Calculations on the gas-phase ion-pair formation e⁻ + CuCp(py) → CuCp⁻ + pyridine⁺ + e⁻ (py: pyridine) with r2SCAN-D4//ωB97X-D3(BJ) (remark: not checked against measurements; a structure keeps a stray imaginary mode) yield a thermodynamic energy threshold E_thr at 0 K of 9.72 eV. Calculations on interstitial H next to interstitial H in HfO2 [Pca21] (charge +1, spin 1/2, about C1 symmetry) with DD-PBE0 on HSE06 geometries (remark: this charge is never the stable one; the electron may be partly the host's own) yield a combined contribution of all hydrogen atoms to the net spin magnetisation of 0.28 electrons, a combined contribution of all hafnium atoms to the net spin magnetisation of 0.40 electrons and a combined contribution of all oxygen atoms to the net spin magnetisation of 0.33 electrons. With ωB97M-V/C-PCM//B3LYP-D4, we obtain for Si–O bond scission in Si(OSiH3)3-OSiH3, a molecular model of SiO2, via acidic hydrolysis with H3O⁺ in water (3 additional explicit water molecules, 1 M etchant, associative pathway, not the lowest path found) (remark: this method missed its lab check; probably too high, as the hydronium must stay beside the bond) a ΔG‡ at 25 °C (maximum rise in G from the reactants or any prior minimum) of 100.5 kJ mol⁻¹. Calculations on the reaction TiF4(g) + 5/2 [AlI3]2(g) + 13/2 H2(g) → Al3Ti(s) + 2 AlF2I(g) + 13 HI(g) with optB88-vdW//rev-vdW-DF2 (remark: this method missed its lab check, putting depositions too far uphill) yield an electronic reaction energy ΔEr of 14.35 eV, a Gibbs free energy change at 200 °C for gaseous reactants and products each at 1 bar of 10.21 eV, a Gibbs free energy change at 300 °C for gaseous reactants and products each at 1 bar of 9.45 eV and a Gibbs free energy change at 400 °C for gaseous reactants and products each at 1 bar of 8.70 eV. With HSE06 ΔSCF on r2SCAN geometries, we obtain for a Si-on-Hf substitution neighboring a Ga-on-Hf substitution (Si_Hf–Ga_Hf) in monoclinic HZO (HfZrO4) [Pc, no. 7] (polar orthorhombic phase, Hf and Zr in alternate (001) planes, charge -1, atom: Si with 4 O at 1.64 to 1.69 Å, part of the defect) (remark: such values missed their lab check; the frozen core may make Si's shifts 10 to 20% too large) a Si 2p binding energy minus that of silicon substituting for hafnium in charge state 0 of -0.40 eV. With optB88-vdW//rev-vdW-DF2, we obtain for PF adsorbed on Ru(0001) (remark: the same calculation in rev-vdW-DF2 missed its lab check) a formation energy E_f with respect to gaseous HF, PH3 and H2 of -2.62 eV. With ωB97M-V/SMD//B3LYP-D4 with no outer waters and a literature proton hydration energy, we obtain for the aqueous equilibrium [VO2Cl(OH)]⁻ ⇌ [VO3Cl]²⁻ + H⁺ (remark: this method missed its lab check; the method's mean absolute error on like measurements is 4.1 log units) a pKa value at 25 °C of 11.0 and a ΔG° of reaction at 25 °C of 62.9 kJ mol⁻¹. With CCSD(T)//PBE0-D3(BJ), we obtain for the gas-phase reaction SeBr2 + NH3 → SeBr(NH2) + HBr (remark: not checked against measurements) a ΔH_rxn at 298 K of 27.0 kJ mol⁻¹. With optB88-vdW//rev-vdW-DF2, we obtain for cyclo[C(CH2CH3)CH2CH2CH2CH2] adsorbed on Ni/Si-terminated NiSi(010) (axes b < a < c) (remark: the same calculation in rev-vdW-DF2 missed its lab check) a formation energy referenced to gas-phase CH4 and H2 of 4.07 eV. With ωB97X-D3(BJ), we obtain for gaseous AlH2(OMe) (name: dihydrido(methoxo)aluminium) a Hirshfeld atomic charge of Al of 0.56 e, a stockholder (Hirshfeld) charge on each H atom attached solely to the central Al of -0.16 e and a Hirshfeld charge of the OMe group of -0.25 e. Calculations on Si-substituted SnO2 (P42/mnm, Sn-site dopant fraction x = 6.25%, N_Si = 1.7×10²¹ cm⁻³) (periodically repeated neutral dopants, lattice constants fixed at the undoped r2SCAN values, no SOC) with LAK on r2SCAN geometries (remark: not checked against measurements) yield a host-band free-carrier count per dopant of 0.00. With PBEsol + transition-state theory with r2SCAN vibrations, we obtain for a surface Os vacancy on Os/Si-terminated OsSi(110) (CsCl structure) (surface reconstruction not considered) (remark: the same calculation in r2SCAN missed its lab check on pure metals' adatoms; this ideal face wouldn't be stable in equilibrium) a log10 of the surface-defect hopping diffusivity in cm²/s at 300 °C, transverse to [001] of -31.1, a common logarithm of the surface mass-transport product δD (cm³/s) across [001] in stoichiometric material at 100 °C of -58.9, a common logarithm of the surface mass-transport product δD (cm³/s) across [001] in stoichiometric material at 300 °C of -41.7 and a common logarithm of the surface mass-transport product δD (cm³/s) across [001] in stoichiometric material at 400 °C of -37.0. With LAK on r2SCAN geometries, we obtain for an In atom (with a share of the trapped electrons; neighbours O at 2.10, 2.14, 2.21 and 2.57 Å; nearest metal Ga at 2.67 Å; 1.56 Å from the defect) at an O vacancy holding one H (charge -1; as H on metal; the missing O was bonded to 1 In and 2 Ga; nearest metals Ga at 1.5 Å, In at 1.6 Å, Ga at 2.3 Å, Ga at 3.3 Å and Zn at 3.6 Å) in non-crystalline In–Ga–Zn oxide with [In]:[Ga]:[Zn] = 1:4:1 (remark: such values missed their lab check, which had only other elements; a learned potential made the glass; metals trap two of the electrons, and in HSE06 such forms are almost never as stable as charge +1) a ¹¹⁵In C_Q of -306 MHz and an EFG asymmetry parameter η of 0.42. With HISS, we obtain for a Se-on-O substitution (Se_O) in alpha-quartz silica [P3221, no. 154] (total magnetic moment 2 μB for q = +2 and 1 μB for q = +1, metastable configuration at q = +1) (remark: the spin is unsure; such values missed their lab check) a photoluminescence linewidth at 0 K for recombination of a conduction-band electron with the defect in charge state +2 of 0.58 eV and an emission linewidth at 0 K for hole capture by the +1 charge state of 0.57 eV. Calculations on a F-on-C substitution (F_C) in 4H-silicon carbide (C k-site, spin moment 0 μB at q = +3, 1 μB at q = +2, not the ground-state structure at q = +3 but a metastable one) with DFT-HSE06 (remark: one charge is never the lowest (negative U); such values missed their lab check) yield an E(q = +3, Req of q = +2) − E(q = +3, Req of q = +3) of 0.67 eV, a HR factor, q = +3, starting at the q = +2 geometry of 20, an effective vibrational quantum ħΩ at charge +3 along the generalized coordinate Q between charge states +3 and +2 of 30 meV, an E(q = +2, Req of q = +3) − E(q = +2, Req of q = +2) of 0.35 eV, a HR factor, q = +2, starting at the q = +3 geometry of 9.8 and an effective vibrational quantum ħΩ at charge +2 along the generalized coordinate Q between charge states +3 and +2 of 28 meV. Calculations on a rutile-type TiO2–SiO2 superlattice with (100) interfaces (period of 3 + 3 cation planes, zero-stress cell, P2/m symmetry, axes of the ideal rutile cell, single domain, constant strain, T = 0 K) with r2SCAN+rVV10 with PBEsol's Born charges and ε∞ (remark: this method missed its lab check; undoped rutile TiO2 comes out much too soft) yield a minimum eigenvalue of the total (electronic + ionic) dielectric tensor of 21.9, a second-largest principal static dielectric constant of 31.3 and a static dielectric constant εs (largest principal component) of 75.5. Calculations on an O atom (bonded to 4 Zn; 3.96 Å from the defect) at an O vacancy (charge 0; the missing O was bonded to 1 In and 3 Zn; nearest metals Zn at 1.6 Å, Zn at 1.8 Å, In at 1.9 Å, Zn at 3.1 Å and Zn at 3.2 Å) in amorphous indium zinc oxide with an atomic In:Zn ratio of 1:3 with HSE06 on r2SCAN geometries (remark: such values missed their lab check; a learned potential made the glass; it may ionize in a larger cell) yield a ¹⁷O quadrupolar coupling constant C_Q of 2.14 MHz. With a collision-limit estimate on ωB97M(2)//PBE0-D3(BJ), we obtain for the gas-phase reaction PMe2(OMe) → PMe2 + OMe (remark: not checked against measurements) a log10 of an upper bound on the high-pressure rate constant in s⁻¹ at 200 °C of -20.8, a log10 of an upper bound on the high-pressure rate constant in s⁻¹ at 300 °C of -13.9 and a log10 of an upper bound on the high-pressure rate constant in s⁻¹ at 400 °C of -9.1. Calculations on tetragonal Pt2CdZn [P4/mmm, no. 123] with LAK (remark: not checked against measurements) yield a spin-summed Fermi surface area of 26.5 Å⁻², a vF (Fermi-surface average) of 12.4 ×10⁵ m/s and a Fermi-level DOS per atom of 0.227 states/(eV atom). Calculations on the reaction Mo(PhEt)2 → C16H19Mo* + H* (by C-H scission; Mo(PhEt)2 = bis(ethylbenzene)molybdenum) at a full inhibitor layer of butanethiol (bound by BuSH → C4H9S* + ½ H2; 5.9 per nm²), less one molecule per cell, on pristine Mo(110) (cell footprint 1.54 nm²) with r2SCAN+rVV10 (remark: not checked against measurements; a structure isn't fully relaxed) yield an energy change of reaction from isolated reactants to adsorbed products of 0.39 eV. With r2SCAN+rVV10, we obtain for Al-doped tetragonal (P42/nmc) HfO2 with Al on 6.25% of cation sites and compensating vacancies on 1.56% of O sites (epitaxially strained to the (111) plane of the polar phase at +2% biaxial strain, in its own lowest-energy orientation, single Hf30Al2O63 SQS) (remark: not checked against measurements; the tetragonal cell is distorted, and is tetragonal only on average) a mean electronic dielectric constant of 4.60. Calculations on the aqueous reaction H3PO4 + SiH(SiH3)3 → P(O)(OH)2(OSiH(SiH3)2) + SiH4 (undissociated molecules at 1 mol/L in pure water, no explicit solvent) with DLPNO-CCSD(T)/CBS//B3LYP-D4 plus ωB97M-V/SMD solvation (remark: checked against only a few measurements) yield a free energy of reaction ΔGr (T = 25 °C) of -52.7 kJ mol⁻¹. Calculations on the gas-phase electron-impact dissociative ionization e + GaOI → GaI⁺ + O + 2e with CCSD(T)//ωB97X-D3(BJ) (remark: not checked against measurements) yield a thermodynamic energy threshold E_thr at 0 K of 12.43 eV. With DFT-PBEsol, we obtain for oxygen-deficient Ga-doped rutile TiO2 (2 Ti-site Ga and 1 O vacancy in 8 f.u.) (lowest-energy config. found, film: (110), biaxial strain: +2%, SG P1, axes: ideal rutile with a ≤ b) (remark: the same calculation in PBEsol on the r2SCAN+rVV10 structure missed its lab check; for one orientation of the dopants) an ε∞ along a of 5.65, a high-frequency relative permittivity ε∞ in the b direction of 5.88 and a high-frequency relative permittivity parallel to the c axis of 6.82. Calculations on the post-reaction complex for the gas-phase silyl transfer InF3 + Si2H6 → In(SiH3)F2 + SiH3F (S = 0) with PW6B95-D3(BJ)//ωB97X-D3(BJ) (remark: not checked against measurements) yield a ΔH_298 with respect to the isolated reactants of -193.4 kJ mol⁻¹. Calculations on the aqueous cleavage of the B-O bond of B(OH)F-OSi(OH)3 (a cluster model of borosilicate glass) by HF with H3O⁺ (3 further explicit waters, etchant at 1 mol/L, its parts already together, an alternative to the lowest path found, associative path) with PBE0-D3(BJ)/SMD//B3LYP-D4 (remark: this method missed its lab check; rough, as a constrained structure stands in for a saddle) yield a ΔG‡ at 25 °C (maximum rise in G from the reactants or any prior minimum) of 48.0 kJ mol⁻¹. Calculations on O_i point defect near the interface of a-Al2O3 on a-InGaZn4O7 (7.0 Å into the amorphous InGaZn4O7 from interface 2, bonded to 1 In + 3 Zn at charge +2, bonded to 1 Ga + 2 In + 1 Zn at charge -2) with DFT-HSE06 (remark: one site in one model; the defect moves or rebonds away from this site; this method missed its lab check) yield an a_iso (17O, atom with the most spin, q = +1) of -43.3 MHz. With r2SCAN + a Boltzmann size-effect model, we obtain for hexagonal titanium aluminum carbide 312 (Ti3AlC2) [P63/mmc, no. 194] (monocrystalline with (10-11) top facet, current flow in the plane of that facet and normal to [-12-10], zero surface specularity) (remark: not checked against measurements; its bulk resistivity comes from a calculation that missed its lab check) a line resistivity at 295 K (5 nm CD, aspect ratio 1) of 225 μΩ-cm, a line resistivity at 295 K (10 nm CD, aspect ratio 1) of 145 μΩ-cm and a line resistivity at 295 K (20 nm CD, aspect ratio 1) of 104 μΩ-cm. Calculations on Ta on Mo's site beside a vacancy of Se in free-standing monolayer 2H-MoSe2 with rev-vdW-DF2 (remark: not checked against measurements) yield a binding energy of the complex (neutral defects, positive if bound) of 0.05 eV. In the lab, LiPd2Ge (Fm-3m) shows a = 6.008 Å (Heusler L21, 300 K, powder XRD). Calculations on Heusler LiPd2Ge [Fm-3m] with DFT-r2SCAN (remark: the lattice has imaginary phonons at 295 K in one or more functionals) yield a cell parameter a of 6.025 Å. With DFT-r2SCAN, we obtain for substitutional As on Si sites at the WSi2(110)/TiN(111) interface (tetragonal WSi2, Ti-terminated TiN) (substitution at the most open Si site, coverage one solute per 0.71 nm², 4 and 9 surface cells matched, relative rotation 0.2°, TiN strained 1.2% and 0.4%) (remark: not checked against measurements; an idealized interface, with no sites tried inside the TiN) an E_seg vs. substitutional solute in bulk WSi2 (E_seg < 0: segregation favored) of -0.51 eV. Calculations on the reduction [SnCl3(OH)2(H2O)]⁻ + 2 H⁺ + 2 e⁻ → [SnCl3]⁻ + 3 H2O in aqueous solution with DLPNO-CCSD(T)/CBS//B3LYP-D4 plus ωB97M-V/SMD solvation with no outer waters (remark: the same calculation in ωB97M-V/SMD missed its lab check; the method's mean absolute error on like measurements is 0.29 V) yield a standard redox potential (vs. SHE) of 0.47 V.